TPSS run on rhombohedral Sc3BN4 (R-3m, No. 166) finished: average volume per atom = 10.0 Å^3/atom
PBE run on tetragonal Sr2HfNbO6 (P4/mmm, No. 123) finished: average volume per atom = 13.8 Å^3/atom
MACE-MPA-0 (machine-learned potential) run on CdSc2SnO6 (P-6m2) finished: average volume per atom = 13.6 Å^3/atom
MACE-MPA-0 (machine-learned potential) run on tetragonal FeRuCo3Ni3 (P-4m2, No. 115), -2% [100] uniaxial strain finished: average volume per atom = 11.5 Å^3/atom
PW91 run on orthorhombic BaPbZr2O6 (Pmm2, No. 25), +1% biaxial strain parallel to (001) finished: average volume per atom = 15.3 Å^3/atom
PET-OMAD-S (machine-learned potential) run on low cristobalite (SiO2), +1.5% biaxial strain parallel to (001) finished: average volume per atom = 15.4 Å^3/atom; vs expt.: unstrained SiO2 (P41212): volume 14.27 Å³/atom (diffraction)
revPBE+D3(BJ) run on tetragonal GaAlSb2 (P-4m2, No. 115), at 4 GPa finished: average volume per atom = 26.7 Å^3/atom
SevenNet-0+D3(BJ) (machine-learned potential) run on RbAgSe (I4/mmm) finished: average volume per atom = 38.8 Å^3/atom